Calculated properties

We ran r²SCAN on LaNiZn (space group P-62m, No. 189) and found that its computed band gap is 0.00 eV.
We ran r²SCAN+rVV10 on LaGe3 (space group Cmcm, No. 63) and found that its shear modulus G is 47 GPa and its elastic modulus is 117 GPa.
When Co6Zn2CN (space group P4/mmm, No. 123) is calculated with r²SCAN, the density ρ is 8.22 g/cm^3, the decomposition energy ΔEd (compound minus competing phases) is 78 meV per atom, the cohesive energy of the solid is 4.34 eV per atom and the Fermi-level density of states is 0.51 per eV per atom.
When CaSnN2 (100) (space group Pna21, No. 33) is calculated with r²SCAN+rVV10, the valence band maximum below the vacuum level is 3.90 eV.
When AgCuZnSiTe4 (space group I-4, No. 82) is calculated with r²SCAN, the shear modulus G is 23 GPa and the elastic modulus is 59 GPa.
When SrGaSn (space group P63/mmc, No. 194) is calculated with GGA-PBEsol, the shear modulus G is 29 GPa and the elastic modulus is 71 GPa.
When SrAg2SnSe4 (space group I222, No. 23) is calculated with HSE06+D3, the magnetization M is 0.00 Bohr magnetons per atom.
We ran r²SCAN+U on the (121) surface of HoFeO3 (space group Pnma) and found that its E_ads (NH3, metal/metalloid ion site) is -1.28 eV.
We ran r²SCAN on Ag16Cd7ZrSi8O32 (space group P1) and found that its ΔEf is -1.56 eV per atom.
When Hf3CuO (space group Cmcm, No. 63) is calculated with r²SCAN, the Wulff shape elongation is 1, the Wulff shape flatness is 1.165, the relative area of the most exposed facet family in the Wulff construction is 23 %, the weighted surface energy of the Wulff shape is 1.85 J m-2, the E_form (5 nm NP) is -0.975 eV per atom and the equilibrium morphology sphericity is 0.94.
When Pb11CdSn4Te16 (space group Cm, No. 8) (no spin) is calculated with HSEsol, the ΔEf is -0.39 eV per atom.
We ran r²SCAN on HoAl2Si2 (space group P-3m1, No. 164) and found that its ΔEf is -0.41 eV per atom.
When GeAs2Se4 (space group Cm, No. 8) is calculated with HSE, the computed Eg (direct) is 0.74 eV and the computed E_gap with SO coupling is 0.70 eV.
When Rh5Al2As (010) (space group Pbam, No. 55) is calculated with r²SCAN, the vacuum work function is 4.63 eV.
When MnFe3Al4 (space group P4/mmm, No. 123) is calculated with r²SCAN, the average volume per atom is 13.0 A^3/atom.
Experiment gives ZrSiO4 (I41/amd) a band gap of 7.1 eV (estimate from synchrotron-excited luminescence spectra). We ran G0W0 with the Bethe-Salpeter equation (from r²SCAN) on zircon (ZrSiO4) (remark: estimated for the indirect exciton, with the direct one at 6.52 eV) and found that its computed Eg^opt (G0W0+BSE) is 6.23 eV.
We ran GGA-PBEsol on RuPt15Si8 (space group F-43m) and found that its computed band gap is 0.00 eV.
We ran r²SCAN on the (010) surface of CuGePS (space group Pca21) and found that its valence band maximum below the vacuum level is 5.02 eV.
When the (110) surface of Mo3Zn3N (space group Fd-3m) is calculated with r²SCAN, the surface formation energy is 2.20 J m-2.
We ran r²SCAN+rVV10 on magnesite (MgCO3) (space group R-3c) and found that its magnetization M is 0.00 Bohr magnetons per atom.
When CuSbSe (201) (space group Pnma, No. 62) is calculated with r²SCAN+rVV10, the vacuum work function is 4.57 eV.
When KLaPdO3 (001) (space group C2/m, No. 12) is calculated with r²SCAN, the valence band maximum below the vacuum level is 2.45 eV.
We ran r²SCAN+rVV10 on the (211) surface of A15 Ta3Au (space group Pm-3n) and found that its surface formation energy is 2.75 J m-2.
We ran r²SCAN, for its lowest face on BiInO2 (space group P63/mmc) and found that its E_surf is 0.72 J m-2 and its WF is 3.82 eV.
We ran r²SCAN+U+rVV10 on Ti2V4O9 (10-1) (space group C2/c, No. 15) and found that its surface formation energy is 1.62 J m-2.
We ran r²SCAN on NiAl7W12O48 (space group P1, No. 1) (remark: the magnetic order is undecided) and found that its μ0M is 0.03 T and its E(lowest non-FM order) − E(FM) is 0.0 meV per magnetic atom.
When a V_Se^{0} center in CsTeSe3 (space group P21/c, No. 14) is calculated with r²SCAN, the change in net spin moment caused by a single vacancy is 0.00 Bohr magnetons.
We ran r²SCAN on Ti3GeO8 (space group P2/m, No. 10) and found that its magnetization M is 0.00 Bohr magnetons per atom.
We ran r²SCAN, against HSE06's band edges on interstitial Se in Bi7Ta3O18 (space group P1) and found that its depth of the donor charge transition level from the CBM is 1.98 eV, its energy of the defect's acceptor level (E_VBM = 0) is 1.90 eV and its deepest defect level measured from the nearest band edge is 1.76 eV.
When Pt7Ag (110) (space group Fm-3m, No. 225) is calculated with r²SCAN, the surface formation energy is 1.77 J m-2.
We ran r²SCAN on Ca3Mg2Ni13 (space group R-3m) and found that its average volume per atom is 13.7 A^3/atom.
We ran r²SCAN+U on Cu2NiTeO6 (space group Ibca, No. 73) and found that its average volume per atom is 10.9 A^3/atom.